First-principles data

- lanthanum orthoniobate in P-4m2, no. 115, in the unit cell of LuNbO4: B3LYP calculated energy band gap 2.89 eV; vs measured: LaNbO4 (C2/c): optical gap 4.35 eV (from a fit that allows for excitons, at an unstated temperature, by diffuse reflectance, on a powder)
- zirconium(IV) oxide in I4_1/amd, no. 141, in the unit cell of NbO2: DFT-HSE06 calculated energy band gap 4.65 eV; vs measured: unstrained ZrO2 (P21/c): band gap 5.5 eV